Computed values

- Mo1 Si1 Ti1 (space group P4/nmm): HISS average volume per atom 15.1 Å^3/atom
- As1 Ga3 Sb2 (space group P3m1), at 4 GPa: r2SCAN average volume per atom 25.2 Å^3/atom
- MgAgAs-type ScAuSn: PBEsol average volume per atom 22.0 Å^3/atom; vs experiment: volume 22.04 Å³/atom (diffraction)
- GeSiO4 (space group P21/c): r2SCAN+D3(BJ)-ATM average volume per atom 8.5 Å^3/atom
- Al3 In1 P4 (space group Pmm2): PBEsol average volume per atom 21.6 Å^3/atom
- KLi2Bi (space group Pmmn): PET-OMat-S (machine-learned potential) average volume per atom 29.8 Å^3/atom
- Nb2 Ti1 (space group P6₃/mmc): r2SCAN average volume per atom 17.8 Å^3/atom
- Sn4SiGe5 (space group Imm2): r2SCAN+rVV10 average volume per atom 26.9 Å^3/atom
- Ba1 Ra1 Se3 Sr1 (space group C2/m): PET-MAD-S 1.6 (machine-learned potential) average volume per atom 35.7 Å^3/atom
- RhIn2 (space group I4/mcm): r2SCAN (remark: doubtful) average volume per atom 21.1 Å^3/atom
- Au2 P2 Zr1 (space group P3̄m1): PBEsol average volume per atom 17.8 Å^3/atom
- Ag1 Al2 Ca1 Ga1 (space group I4mm): WC average volume per atom 19.8 Å^3/atom